Simulation summary

W-Mo-Pt-Ni compound WMoPtNi [No. 47]; SCAN; formation energy: -0.17 eV/atom
Pb5SSe3Te [No. 160]; DFT-PBEsol; formation energy: -0.50 eV/atom
MgCu2GeSeTe3 [No. 8]; DFT-PBEsol; formation energy: -0.28 eV/atom
CaZn2AlSi (calcium zinc aluminum silicide) [No. 119]; DFT-r2SCAN; formation energy: -0.30 eV/atom
MgPbSnS3 (magnesium lead tin sulfide) [No. 156]; PET-OMat-S (machine-learned potential); formation energy: -0.75 eV/atom
ScPt5S (scandium platinum sulfide) [No. 123]; DFT (LDA); formation energy: -0.64 eV/atom
Cu-Sn-Bi compound CuSnBi [No. 216]; DFT (LDA); formation energy: 0.08 eV/atom
MgCd4Se4S [P1]; DFT-r2SCAN; formation energy: -0.92 eV/atom
eta-Ti3N2 [No. 166]; RPA@PBEsol (remark: doubtful: it includes the strain energy of another functional's geometry); formation energy: -1.49 eV/atom
BaSrZn [P4/mmm]; PET-MAD-S 1.6 (machine-learned potential); formation energy: -0.13 eV/atom
ZrTiW4Mo6 [C2/m]; DFT-r2SCAN; formation energy: -0.04 eV/atom
LaTiC (lanthanum titanium carbide) [No. 59]; rev-vdW-DF2 (remark: doubtful: it includes the strain energy of another functional's geometry); formation energy: -0.44 eV/atom
ordered Ti0.75Zr0.25Ru [No. 47]; PET-MAD-S 1.6 (machine-learned potential); formation energy: -0.79 eV/atom
Ir-Rh-Zn-Ga compound IrRhZnGa [No. 216]; PET-MAD-S 1.6 (machine-learned potential); formation energy: -0.56 eV/atom
La-Rh-Pt compound LaRhPt [No. 74]; MACE-MPA-0 (machine-learned potential); formation energy: -0.93 eV/atom
BeS (beryllium sulfide) [No. 136]; DFT-PBEsol; formation energy: -1.05 eV/atom; vs experiment: BeS (F-43m): formation enthalpy = -233 kJ/mol (298 K, thermochemical tables)
Yb2AgRu3Si4 (ytterbium silver ruthenium silicide) [No. 21]; PET-OMat-S (machine-learned potential); formation energy: -0.70 eV/atom
KMg2BO3Cl2 [R32]; DFT-PBEsol; formation energy: -2.40 eV/atom
Hf3Zr5Al4 [Cm]; AM05 (remark: doubtful: it includes the strain energy of another functional's geometry); formation energy: -0.22 eV/atom
W2V2SSe7 [No. 156]; LAK (remark: doubtful: it includes the strain energy of another functional's geometry); formation energy: -0.64 eV/atom
Sc2In2Ga3N7 [R3m]; DFT-HSE06 (remark: doubtful: it includes the strain energy of another functional's geometry); formation energy: -0.50 eV/atom
SrPtSb (strontium platinum antimonide) [No. 194]; DFT-HSE06 (remark: doubtful: it includes the strain energy of another functional's geometry); formation energy: -1.07 eV/atom
Ru-Cu compound RuCu2 [No. 63]; DFT-HSE06 (remark: doubtful: it includes the strain energy of another functional's geometry); formation energy: 0.33 eV/atom
Ti6O (titanium oxide) [No. 162]; SevenNet-l3i5 (machine-learned potential); formation energy: -0.85 eV/atom
ZnCd3SSe2Te [Cm]; optB88-vdW (remark: doubtful: it includes the strain energy of another functional's geometry); formation energy: -0.60 eV/atom
Hf3TeSe5 [No. 157]; rVV10; formation energy: -1.18 eV/atom
ZrV5Ga2N2 (zirconium vanadium gallium nitride) [No. 38]; r²SCAN+SOC; formation energy: -0.78 eV/atom
Pb4SnS4Se [No. 166]; DFT-r2SCAN; formation energy: -0.63 eV/atom
Ag-Cu-In compound AgCu3In2 [No. 156]; DFT-PBEsol; formation energy: 0.20 eV/atom
K4Pt2S2TeSe [Cm]; DFT-r2SCAN; formation energy: -1.05 eV/atom
Cu2Al2Te3S [C2]; PET-OMat-S (machine-learned potential); formation energy: -0.44 eV/atom
Pt7Zn [Fm-3m]; DFT-HSE06; formation energy: -0.26 eV/atom